Calculated properties

Formula & Space group & System & Functional & Theoretical E_gap [eV] & lab value \\
\hline
ordered Sn₀.₇₅Si₀.₂₅C & #215 & (001) in-plane biaxial strain of +1%, no out-of-plane cell relaxation & HSE06@PBE & 2.3 & - \\
cubic SrF₂ & #225 & (001)-plane biaxial strain: +1% & GGA-PBEsol & 6.5 & - \\
cubic BAs & - & (001) in-plane biaxial strain of -2.4%, no out-of-plane cell relaxation & GFN1-xTB (tight binding) & 1.0 & unstrained BAs (zincblende, F-43m): band gap 1.82 eV \\
Na₃PS₄ & #217 & - & PBEsol+D3 & 2.0 & Na3PS4 (P-421c): band gap 4.05 eV (powder, UV-vis diffuse reflectance) \\
Cu₂GaAlO₄ & #164 & - & B3LYP & 3.1 & CuAl0.5Ga0.5O2 (alloy, R-3m): band gap 2.84 eV (optical absorption) \\
AlN & - & with the lattice vectors of GaN & GGA-PBE & 3.3 & unstrained AlN (P63mc): band gap 6.19 eV (7 K) \\
CaFCl & P4/nmm & -1.5% biaxial strain in the (001) plane & PBEsol0 & 7.8 & - \\
Cu₂In₂SeS₃ & #5 & - & PBE0 & 1.7 & CuInS1.5Se0.5 (alloy, I-42d): band gap 1.3 eV (film, spray pyrolysis) \\
CoNi₂Cu₂ & #139 & - & vdW-DF-C09 & 0.0 & - \\
InGaSeTe & P-3m1 & +1% biaxial strain in the (0001) plane & rVV10 & 0.0 & - \\
ordered Ge₀.₅Si₀.₅O₂ & #65 & - & HSE & 5.4 & - \\
SnVS2Se2 & - & sheet & GGA-PBEsol & 0.0 & - \\
CaLa2HfZn4 & R-3m & - & GGA-PBE & 0.0 & - \\
ordered Zr₀.₂₅Ti₀.₇₅O₂ & #21 & - & HSEsol & 3.7 & - \\
Ag₃In₂Sn & #123 & uniaxial strain ∥ [100]: +0.75% & DFT-LDA & 0.0 & - \\
Ga₅AlP₂As₄ & #146 & pressurized to 2 GPa & HSE06@PBE & 1.7 & - \\
Zr₂Ti₂Te₃Se₅ & - & ultrathin sheet & GGA-PBEsol & 0.0 & - \\
Ga₃AsP₂O₁₂ & #5 & (100)-plane biaxial strain: +1.6% & GLLB-SC & 7.0 & - \\
TaO2F & P42/mmc & - & HSE06@PBE & 3.9 & TaO2F (Pm-3m): optical gap 4.1 eV (powder, diffuse reflectance) \\
Pb₂ZrTiO₆ & #25 & uniaxial strain ∥ [010]: -1.5% & PBEsol0 & 4.0 & - \\
NaAgGa2S4 & C2/m & at 1 GPa & HSE06@PBE & 1.9 & - \\
GaAl3O6 & R3 & -2.4% biaxial strain in the (0001) plane & HSE06@PBE & 6.7 & GaAl3O6 (alloy, R-3c): band gap 7.88 eV (film, XPS energy-loss onset) \\
CSiO₄ & #82 & - & GW (G0W0 from PBE) & 9.8 & - \\
ZnSnO3 & R3m & - & r2SCAN+rVV10 & 0.2 & ZnSnO3 (R-3): optical gap 3.7 eV (at an unstated temperature, by optical absorption) \\
YTaO₄ & #119 & - & HSE06@PBE & 4.4 & YTaO4 (phase not stated): optical gap 5.0 eV (luminescence excitation spectrum) \\
rock-salt SnTe & Fm-3m & - & HSE & 0.3 & band gap 0.18 eV (rock salt) \\
SrHfP2 & R-3m & at 1.5 GPa & GGA-PBEsol & 0.0 & - \\
1T-HfSe₂ & - & (0001) in-plane biaxial strain of +3%, no out-of-plane cell relaxation & HSEsol & 1.1 & unstrained HfSe2 (P-3m1): band gap 1.13 eV \\
LiCd3 & Pm-3m & - & GGA-PBE & 0.0 & - \\
chalcopyrite CuGaS₂ & - & - & PW91 & 0.6 & band gap 2.5 eV (10 K, free-exciton photoluminescence) \\
In2NP & Pmc21 & - & DFT-LDA & 0.0 & - \\
cubic perovskite BaMoO₃ & - & - & LAK & 0.0 & - \\